Mg2Cd2S3Se (space group P3m1); WC; volume per atom: 24.4 A^3/atom
Bi3O4Cl (space group P4/mmm); r2SCAN meta-GGA; volume per atom: 17.5 A^3/atom; vs observed: Bi3O4Cl (C2/c): volume = 18.66 Å³/atom (293 K, diffraction)